Computed values

ordered Sc0.2Al0.8N (Immm), -3.6% biaxial strain in the (001) plane; MGGAC; calculated electronic band gap 2.05 eV [observed: Sc0.2Al0.8N (wurtzite, P63mc): band gap 5.4 eV (film, optical absorption)]
Ga (R-3m); HSE12s; calculated electronic band gap 0.00 eV [observed: Ga (Cmce): band gap 0 eV (a metal, no gap)]
FeCr2Te4 (C2/m); optB88-vdW; calculated electronic band gap 0.00 eV
Si2CO6 (C2), +0.5% biaxial strain in the (001) plane; PBEsol; calculated electronic band gap 6.11 eV
γ-TiCu, +0.75% shear strain between [001] and [100]; r2SCAN+D3(BJ)-ATM; calculated electronic band gap 0.00 eV
Bi2SiN2O2 (P-3m1), on the lattice of Bi2CN2O2; vdW-DF-C09; calculated electronic band gap 0.34 eV
ZrSnS2Se2 (Cm), -1.5% biaxial strain in the (010) plane; PBEsol; calculated electronic band gap 0.00 eV
YAlCl6 (C2), -1% biaxial strain in the (001) plane; vdW-DF-C09; calculated electronic band gap 4.42 eV
NiAg2CuIn2 (P3m1), -4.5% biaxial strain in the (0001) plane; HSE06; calculated electronic band gap 0.00 eV
CaFeSi2 (Cmcm), at 10 GPa; PBEsol+DMFT; calculated electronic band gap 0.00 eV
InAl2P2Sb (Imm2); PBEsol; calculated electronic band gap 0.50 eV
Y6In2O (Fm-3m); HSE06; calculated electronic band gap 0.00 eV
C6H2F4O2 (P21/c), at 3 GPa; SCAN+rVV10; calculated electronic band gap 3.27 eV
Ta5Mn4Ni (P4/mmm), at 16 GPa; r2SCAN-L; calculated electronic band gap 0.00 eV
Co2Ru4Ni6Cu3 (C2/m), -1.5% uniaxial strain along [010]; HSE06; calculated electronic band gap 0.00 eV
PdPtCu2O4 (P2/m), -3% uniaxial strain along [001]; BEEF-vdW; calculated electronic band gap 0.00 eV